[DFT-r2SCAN] Ir3RhAl4 [I4/mmm], Pb substituting for Al, 1 in 16: density of states within about 0.4 eV of the Fermi level = 0.241 states/eV per atom
[rVV10] AsSe2 [#12], free-standing 2D crystal, 2 monolayers: cleavage energy = 0.42 J/m²
[DFT-PBEsol] Ca2BiS [#166], phosphorus replacing sulfur (PS), on 1 of 7 sublattice sites: substitution energy = 1.52 eV
[DFT-HSE06] Ti3Cr3CN5 [#156], neutral chromium vacancy defect (VCr) (site 3 of 3), 48-site supercell (remark: not the ground state): density of states within about 0.4 eV of the Fermi level = 0.175 states/eV per atom, spin polarisation near the Fermi level = 3.99 %, net spin moment of the cell = 30.05 μB, largest spin moment on one atom = 2.643 μB
[sX-LDA] BaSeAs2O8 [C2/m]: mean electron effective mass = 0.63 electron masses
[DFT-PBEsol] Ta4TiC5 [R-3m]: density of states within about 0.4 eV of the Fermi level = 0.304 states/eV per atom
[N12-SX] CsHgTlCl6 [#149]: calculated smallest direct gap = 3.257 eV
[DFT-r2SCAN] LuAuSi [#187], gallium replacing silicon (GaSi), on 1 of 8 sublattice sites: substitution energy = -0.28 eV
[DFT (LDA)] Al4ZrTiO10 [#38], neutral aluminum vacancy defect (VAl) (site 1 of 2), 48-site supercell (remark: doubtful): calculated widest gap near the Fermi level = 2.814 eV
[r2SCAN+SOC] SrIr2Ge2 [#139], ruthenium replacing iridium (RuIr), on 1 of 10 sublattice sites (remark: doubtful: it includes the strain energy of another functional's geometry): substitution energy = 0.14 eV
[DFT-HSE06] ZrCo2P2, (100) film, about 7 Å thick (on the ordered crystal's own axes), with Cu for the outermost Co: work function = 4.57 eV
[r2SCAN+SOC] TaPtSe3Te [#8], free-standing 2D crystal, 3 monolayers (remark: doubtful): work function = 4.34 eV
[MS-PBEl] Fe5NiAl6(010) slab [#65], d_slab = 6.0 Å: net magnetic moment = 0.79 μB per atom
[DFT-r2SCAN] InGa2AlP4 [#156], neutral gallium vacancy defect (VGa) (site 1 of 2), 32-site supercell (remark: doubtful: the moment doesn't fit the electron count, so bands are partly filled on this k-mesh): net spin moment of the cell = 1.555 μB, largest spin moment on one atom = 0.284 μB
[DFT-r2SCAN] Hf3ZrTi4As4 [#38]: density of states within about 0.4 eV of the Fermi level = 0.522 states/eV per atom, shear modulus (Hill average) = 76.52 GPa, Young's modulus (Hill average) = 196.2 GPa, energy of mixing from ZrTiAs and HfTiAs in the I4/mmm structure = 0.736 meV/atom, Poisson's ratio (Hill average) = 0.282, longitudinal speed of sound in a polycrystal = 5.316 km/s
[DFT-r2SCAN] YNiIn2 [#63]: lattice constant a = 4.304 Å, lattice constant b = 10.46 Å, lattice constant c = 7.316 Å, density = 7.605 g/cm³, mean distance to the nearest neighbour = 2.723 Å, shortest distance between two atoms = 2.649 Å [measured: a = 4.315, b = 10.42, c = 7.3 Å (diffraction, on the paper's own axes)]
[DFT-PBEsol] Ti4MoC4N [R-3m], neutral Ti-on-Mo antisite, 40-atom cell: density of states within about 0.4 eV of the Fermi level = 0.314 states/eV per atom
[HSEsol] NaH3ZnO3(110) slab [#106], d_slab = 7.6 Å: ionization potential = 7.39 eV
[DFT-PBEsol] Rb4PtAs2 [#166]: volume = 38.8 Å³ per atom
[DFT-r2SCAN] Ta16Cu2Au2AlGa3 [#97]: volume = 17.0 Å³ per atom
[MS-B86bl] FeZn2Al3Ga3 [#189]: density of states within about 0.4 eV of the Fermi level = 0.440 states/eV per atom
[DFT-HSE06] BaRhIrSn2 [#119], cesium replacing barium (CsBa), on 1 of 5 sublattice sites: density of states within about 0.4 eV of the Fermi level = 0.258 states/eV per atom
[r2SCAN+SOC] Pd8PtTe6 [#1], large pair separation (remark: doubtful: it includes the strain energy of another functional's geometry): interaction energy of the pair (negative for attraction) = 0.099 eV
[SCAN0] In3Ga5Se4S4 [#1]: calculated widest gap near the Fermi level = 2.641 eV, calculated gap between filled and empty levels = 2.641 eV